Simulation summary

Task: estimate the revPBE result for the (10-10) surface of NiAs-type CrTe (P63/mmc) (7.0 Å film).
Answer: electron work function 4.22 eV

Q: What does DFT-r2SCAN give for the (100) face of GaNbO4 (C2/m) (6.0 Å film)?
A: The calculated E_gap is 4.08 eV.

Q: What does DFT-PBE give for the (100) face of ordered Hf0.5Zr0.5O2 (Pmmn) (7.2 Å film)?
A: The electron affinity is 2.33 eV.

Q: What does DFT-r2SCAN give for ordered In0.5Ga0.5AlO3 (P1)?
A: The unit-cell edge length a is 3.046 angstrom, the unit cell dimension b is 5.926 angstrom and the c lattice constant is 6.337 angstrom.

Q: What does DFT-PBEsol give for the (010) surface of GaAlAs2 (Cm) (6.0 Å film)?
A: The electron affinity is 5.01 eV.

Task: estimate the HSE06@PBE result for the (100) surface of SiO2 (I41/amd) (7.0 Å film).
Answer: calculated smallest direct gap 6.659 eV
Experimentally, bulk SiO2 (P42/mnm) has an optical gap of 8.75 eV (single crystal, 290 K, optical absorption threshold).

Q: What does DFT-PBE give for the Li_Zn defect in Ag6ZnSi (Pmm2) (1 in 4)?
A: The DOS within ~0.4 eV of EF is 0.285 states/eV per atom.

Task: estimate the SevenNet-0 (machine-learned potential) result for a neutral Ta-on-Mo antisite (site 1 of 2) in TaWMo2S8 (P3m1) (36-atom cell, from the pure elements) (remark: doubtful: it includes the strain energy of another functional's geometry).
Answer: formation enthalpy -0.31 eV